Simulation summary

Ag₂CdZn₃Ga₂S₈ (P1)
functional: DFT (r2SCAN)
computed direct band gap: 2.00 eV

TlCuThSe₃ (Cmcm)
functional: hybrid DFT (HSE06)
computed direct band gap: 2.51 eV
computed Eg (with SOC): 2.39 eV

CeS₂Br₂ (C2/m)
functional: r2SCAN+rVV10
computed direct band gap: 0.75 eV

Al₂Se₃ (Cc)
functional: DFT (r2SCAN)
computed direct band gap: 2.54 eV
observed: band gap 3.1 eV (α, monoclinic)

Cr₂S₃ (P3̄1c)
functional: DFT (r2SCAN)
computed direct band gap: 0.83 eV
observed: Cr2S3 (R-3): band gap 0.98 eV (powder, UV-Vis absorption)

TlCuPSe₃ (P2₁/c)
functional: hybrid DFT (HSE06)
computed direct band gap: 2.34 eV

In₂AsP (I4̄2d)
functional: HSE06+D3
computed direct band gap: 1.09 eV
crystallographic density Dx: 5.36 g/cm³
E_hull (compound itself excluded from the hull): 4 meV/atom

corundum-type V2O3 (R-3c)
functional: hybrid DFT (HSE06)
computed direct band gap: 1.84 eV
observed: V2O3 (monoclinic, antiferromagnetic insulator, C2/c): band gap 0.75 eV (single crystal, optical conductivity)

SrSn3O4 (P-62c)
functional: hybrid DFT (HSE06)
computed direct band gap: 2.35 eV

Ho₃AlS₆ (Cmc2₁)
functional: hybrid DFT (HSE06)
remark: 4f levels left out
computed direct band gap: 3.21 eV
computed Eg (with SOC): 3.16 eV

α-Hg2MoO4 (C2/c)
functional: hybrid DFT (HSE06)
computed direct band gap: 2.67 eV

KDyO₂ (R3̄m)
functional: DFT (r2SCAN)
remark: 4f levels left out
computed direct band gap: 4.75 eV